Calculated properties

Rb2NaP [P63/mmc], (10-10) surface, 13.7 Å film by sX-LDA (remark: doubtful: the gap is so narrow that the bands may be crossed or inverted) → computed E_gap 0.03 eV
Hf3RhPd2Al3, slab model of the (10-10) surface, thickness ≈ 12 Å, indices referred to the ordered cell, Pt substituted for the outermost Pd by HISS → computed E_gap 0.00 eV
HgSnBi2 [R-3m], (11-20) surface plane, 4.4 Å thick by PBEsol → computed E_gap 0.00 eV
BaPdTe [I41md], (1 0 0) surface plane, 9.2 Å thick by PBEsol → computed E_gap 0.00 eV
MgTe (magnesium telluride) [R-3m], ultrathin sheet, 3-layer by TASK → computed E_gap 3.93 eV; vs experimental value: bulk MgTe (F-43m): band gap = 3.6 eV
Fe3N2 [Pnma], (0 0 1) surface plane, 5.5 Å thick by HISS → computed E_gap 0.00 eV
Cu2GaAsSe4 [I-42m], (1 0 0) surface plane, 14.2 Å thick by N12-SX → computed E_gap 0.41 eV
Fr2Te3 [Cmc21], (110) surface, 13.9 Å film by HSE12 → computed E_gap 1.84 eV
Pd4Au5, slab model of the (100) surface, thickness ≈ 8 Å, indexed as {110} in the underlying cubic cell by r2SCAN → computed E_gap 0.00 eV
Ti2TaNb8 [C2/m], (0 0 1) surface plane, 12.3 Å thick by HISS → computed E_gap 0.00 eV
InAsS2Se2 [C2] by rSCAN → computed E_gap 1.60 eV
Fe8Zn [I4/mmm], (110) surface, 11.9 Å film by r2SCAN → computed E_gap 0.00 eV
RuCo5Ni [R3m], (11-20) surface, 5.0 Å film by r2SCAN → computed E_gap 0.00 eV
LiCeCu2P2 [P-3m1], (11-20) surface plane, 4.0 Å thick by HSE06 (remark: doubtful) → computed E_gap 0.84 eV
Hg3STe2 [Imm2], (0 1 0) surface plane, 20.1 Å thick by r2SCAN (remark: doubtful: the gap is so narrow that the bands may be crossed or inverted) → computed E_gap 0.14 eV
Y2Cu2O5 [C2/m] by HISS → computed E_gap 0.00 eV